DFT results

LDA gives MgCdZn3S5 (No. 160) a theoretical smallest direct gap of 1.540 eV.
TASK predicts that BaSrAl4S4Se4 (No. 21) (external pressure of 2 GPa) has a theoretical smallest direct gap of 5.154 eV.
HSE06 predicts that Na2TlCl3 (No. 71) has a theoretical smallest direct gap of 4.270 eV, a polycrystalline shear modulus in the Voigt-Reuss-Hill approximation of 8.95 GPa, an isotropic Young's modulus in the Voigt–Reuss–Hill (VRH) scheme of 23.54 GPa, a Voigt-Reuss-Hill Poisson ratio ν_VRH of 0.315, a longitudinal wave speed cL in a polycrystal of 3.010 km s⁻¹ and a shear sound speed (polycrystalline) of 1.565 km s⁻¹.
When SrBrI (Pnma) is measured, the optical gap is 5.7 eV (78 K). HSE06 predicts that SrBrI (P4/nmm) has a theoretical smallest direct gap of 4.782 eV.
PBEsol predicts that ZnGaAlSeTe3 (No. 1) has a theoretical smallest direct gap of 1.505 eV.
PBEsol+D3(BJ) predicts that Li2LaInO4 (No. 121) has a theoretical smallest direct gap of 3.103 eV.
As measured, MgGeO3 (Pbca) has an optical gap of 5.68 eV (polycrystal, 295 K, diffuse reflectance). r2SCAN0+SOC predicts that perovskite MgGeO3 (Pnma) has a theoretical smallest direct gap of 6.633 eV.
HSE06 gives ZrTe (No. 186) (remark: doubtful: the gap is so narrow that the bands may be crossed or inverted) a theoretical smallest direct gap of 0.390 eV.
HISS+SOC gives K2SrSnTe4 (No. 121) a theoretical smallest direct gap of 1.895 eV.
HSE06 gives InAl4As4Sb (No. 44) a theoretical smallest direct gap of 1.642 eV.
DD-RSH-CAM gives Au2CuPS4 (No. 82) a theoretical smallest direct gap of 1.705 eV.
HSE06 predicts that BaPbCdO2Cl2 (No. 8) (in the unit cell of SrPbCdO2Cl2) has a theoretical smallest direct gap of 3.913 eV.